Computed values

O6 Pb2 Sn1 Zr1 in Pmm2, orthorhombic, at the lattice parameters of Pb2TiSnO6 by vdW-DF-cx → calculated smallest direct gap 2.456 eV
Li1 Na1 O6 Ta2 in R32, rhombohedral by HSE06@PBE → calculated smallest direct gap 4.923 eV
Bi5SbS9, sheet by HSE03 → calculated smallest direct gap 1.514 eV
Ba1 I2 P1 Sc1 in P-6m2, hexagonal, pressurized to 6 GPa by r²SCAN → calculated smallest direct gap 0.826 eV
Ag1 Al1 Cl6 K2 in Fm-3m, cubic, (001) biaxial strain, ε∥ = +1.6%, ε⊥ = 0 by GLLB-SC → calculated smallest direct gap 4.381 eV
α-GeTe in R3m, rhombohedral by HSE → calculated smallest direct gap 1.170 eV
demicheleite-(Br) (BiSBr), uniaxial strain ε = +1.2% along [010] by DFT-LDA → calculated smallest direct gap 1.789 eV; vs lab value: BiSBr (Pnma): smallest direct gap 2.03 eV (film, photothermal deflection spectroscopy)
Al1 Ga1 N3 Y1 in Cm, monoclinic, +1.5% shear, axes [001] and [100] by GGA-PBEsol → calculated smallest direct gap 2.399 eV
Hf1 O7 Si1 Y2 in Cm, monoclinic by PW91 → calculated smallest direct gap 4.896 eV
Al2 As1 P1 in P3m1, trigonal, at the lattice parameters of Ga2PAs by GGA-PBE → calculated smallest direct gap 1.864 eV
Au2 Bi1 Ga1 O4 in P-3m1, trigonal by r²SCAN → calculated smallest direct gap 1.417 eV
Ga2 P1 Sb1 in P-4m2, tetragonal, P-4m2 chemical order, 50% hetero-pairs by GGA-PBEsol (remark: doubtful: the gap is so narrow that the bands may be crossed or inverted) → calculated smallest direct gap 0.127 eV
Lu2 O3 in R-3c, rhombohedral by GGA-PBEsol → calculated smallest direct gap 3.917 eV; vs lab value: Lu2 O3 (cubic, Ia-3): band gap 5.8 eV
Ge2SiN4 in P21/m, +2% uniaxial strain along [100] by HSE06@PBE → calculated smallest direct gap 4.186 eV
orthorhombic BaI2 by GGA-PBEsol → calculated smallest direct gap 3.486 eV
Ge1 N8 Si5 in Pm, monoclinic, ε_biax = -2.4% in the (001) plane by GGA-PBE → calculated smallest direct gap 4.149 eV
K2NiF4-type Sr2TiO4 by r2SCANh → calculated smallest direct gap 3.446 eV
Ba3 O9 Sn1 Ti2 in P4/mmm, tetragonal by r²SCAN → calculated smallest direct gap 2.306 eV
tetragonal BaTiO3 in P4mm, tetragonal, pressurized to 4 GPa by HSE → calculated smallest direct gap 3.487 eV; vs lab value: BaTiO3 (tetragonal, P4mm) at ambient pressure: smallest direct gap 3.05 eV (single crystal, 298 K, from k^2 extrapolation, optical absorption edge)
Ge2 S1 Se3 Sn2, 2D slab, isotropic in-plane strain of +1% by HSEsol → calculated smallest direct gap 1.593 eV
beta-NaFeO2-type MgSiN2, uniaxial ε_[010] = +2.4%, ε⊥ = 0 by GGA-PBEsol → calculated smallest direct gap 4.244 eV; vs lab value: MgSiN2 (Pna21): smallest direct gap 6.35 eV (film, optical transmittance)
Al2 Lu1 O6 Y1 in I-42m, tetragonal, pressurized to 5 GPa by PBE+SOC → calculated smallest direct gap 3.823 eV
GaN in P-6m2 by GW (G₀W₀@PBE) → calculated smallest direct gap 2.719 eV; vs lab value: GaN (wurtzite, P63mc): band gap 3.45 eV (298 K)
Se3 Te1 W2 in P3m1, trigonal by HSE → calculated smallest direct gap 1.627 eV